compound  space group  system  theory  bulk modulus [GPa]  observed
cubic double perovskite MgO$_6$Pb$_2$W  -  -  r²SCAN  147  -
Li2BeSiO4  Pmn21  -  r²SCAN  118  -
WC-type CCr  -  -  r²SCAN  362  -
BeCuLi  P4/nmm, #129  -  r²SCAN  50  -
AgAu$_2$Bi$_2$Rb$_3$  C2/m, #12  -  r²SCAN+rVV10  21  -
Mn2TiGa  Fm-3m  -  r²SCAN  85  -
CaKP  P6$_3$/mmc, #194  -  r²SCAN  38  -
CaF$_6$NaY  Imm2, #44  -  r²SCAN  78  -
Sr2Ni3CuP4  P-4m2  no spin  r²SCAN  76  -
IrPt$_2$Zn$_5$  Pnma, #62  -  r²SCAN+rVV10  176  -
Cs2KVF6  Fm-3m  -  r²SCAN+U  40  -
NaTaO2  R3m  -  r²SCAN  168  -
H$_2$Na$_4$O$_3$  C2/m, #12  -  r²SCAN+rVV10  34  -
AuGdZn$_2$  Fm$\bar{3}$m, #225  -  r²SCAN  96  -
CuO  P4$_2$/mmc, #131  -  r²SCAN+rVV10  172  -
EuPdRh  Imma, #74  -  r²SCAN  118  -
CoHLaSi  P4/nmm, #129  -  r²SCAN  97  -
Al$_4$GdLu  F$\bar{4}$3m, #216  -  r²SCAN  86  -
Al$_3$F$_{13}$K$_2$Tl$_2$  P2$_1$/c, #14  -  r²SCAN+rVV10  45  -
Zr3Os  I222  -  r²SCAN  126  -
BNi$_2$  Fddd, #70  -  r²SCAN  278  BNi2 (I4/mcm): bulk modulus 236.8 GPa (powder, high-pressure X-ray diffraction)
BReW  P$\bar{6}$2m, #189  ISPIN = 1  GGA-PBE  347  -
B$_2$Ru$_3$U  P6/mmm, #191  -  r²SCAN  252  -
AlSi$_3$W$_2$  P4mm, #99  -  r²SCAN  217  -